Formula & Symmetry & Case & Theory & Volume [Å³/atom] & observed \\
\hline
GdScO2 & R-3m & - & MACE-MPA-0 (machine-learned potential) & 17.8 & - \\
Sr$_3$Ga$_3$Ge$_2$SbO$_{14}$ & P321 & -1.5% biaxial strain in the (0001) plane & PBEsol & 13.2 & - \\
TaRh$_2$Al$_3$ & P4/mmm & - & MACE-MPA-0 (machine-learned potential) & 14.5 & - \\
Ta2Mo3 & I4/mmm & - & N12 & 16.2 & - \\
Ga$_4$Al$_4$TeSe$_7$ & P3m1 & -2% uniaxial strain along [11-20] & PET-MAD-S 1.6+D3(BJ) (machine-learned potential) & 25.0 & - \\
SrN$_3$Br & P2$_1$/m & - & r2SCAN & 18.3 & - \\
TaRu$_2$Cu & Fm$\bar{3}$m & - & PBEsol & 14.0 & - \\
HfZrW$_2$V$_4$Ge$_4$ & I4mm & - & PET-OMat-S (machine-learned potential) & 15.7 & - \\
2H-tungsten diselenide & - & - & rVV10 & 21.5 & volume = 20.26 Å³/atom (diffraction) \\
BaAu$_2$BP & I4mm & - & HSE06 & 23.0 & - \\
Co$_4$Ni$_2$AlIn$_5$ & I4/mmm & - & PET-OMat-S (machine-learned potential) & 14.8 & - \\
antiperovskite Mg$_3$NAs & Pm$\bar{3}$m & at 10 GPa & HSE06 & 13.6 & - \\